| compound | space group | system | functional | remark | result | measured |
|---|---|---|---|---|---|---|
| NaFeO2 | C2/m | - | CHGNet 0.3.0+D3(BJ) (machine-learned potential) | doubtful | mean atomic volume 10.6 Å3/atom | NaFeO2 (Pna21): volume = 13.60 Å³/atom (diffraction) |
| trigonal selenium | - | ε_biax = +3% in the (0001) plane | r2SCAN+D3(BJ) | without LO-TO splitting | highest phonon wavenumber at q = 0 (without LO–TO splitting) 243 cm⁻¹ | unstrained Se (P3221): highest zone-centre phonon = 237 cm⁻¹ (Raman-active A1 mode) |
| MoNbSe₄ | - | sheet, isotropic in-plane strain of +0.8% | r²SCAN | - | calculated bandgap energy 0.00 eV | - |
| monoclinic Nb₂PdS₆ | C2/m, monoclinic | - | SevenNet-l3i5 (machine-learned potential) | doubtful: it includes the strain energy of another functional's geometry | formation energy from the elements -0.78 eV/atom | - |